First-principles data

Task: estimate the PBE result for Sr2RuSnO6 (P4/mbm).
Answer: ρ_calc 6.235 g/cc, nearest-neighbor distance averaged over all atoms 2.145 Å, cell length a 5.611 Å and lattice parameter c 8.308 Å

Q: What does revPBE give for ordered Ga0.25In0.25Al0.5N (P4/mmm) (at 4 GPa)?
A: The computed electronic band gap is 1.40 eV.

Task: estimate the PBEsol result for WTiSi2 (Pmc2_1) (-0.75% uniaxial strain along [010]).
Answer: D(E) averaged from about 0.2 eV below to about 0.2 eV above EF 0.700 states/eV per atom, strain energy Es 0.976 meV atom⁻¹ and uniaxial stress σ (positive in tension) -2.857 GPa

Q: What does r²SCAN+D3(BJ) give for NbPtTe4 (P2/m)?
A: The cell length a is 6.016 Å, the b-axis length is 3.874 Å, the lattice parameter c is 6.961 Å, the ρ_calc is 8.171 g/cc, the nearest-neighbor distance averaged over all atoms is 2.728 Å and the conventional unit-cell parameter β is 90.44 °.

Q: What does GW (G0W0 from PBE) give for ordered Sn0.25Ge0.75S0.25Se0.75 (Pm) (+1.2% uniaxial strain along [010])?
A: The computed electronic band gap is 0.97 eV.

Q: What does revTPSS give for Lu3ScAg4 (Im-3m)?
A: The DOS at EF is 0.582 states/eV per atom.

Q: What does GW (G0W0 from PBE) give for trigonal Se?
A: The computed direct gap Eg,dir is 1.878 eV.
Experimentally, it has a smallest direct gap of 1.95 eV (at an unstated temperature).

Task: estimate the HSE06 result for BeCdNI (P3m1) (at 5 GPa).
Answer: computed electronic band gap 1.86 eV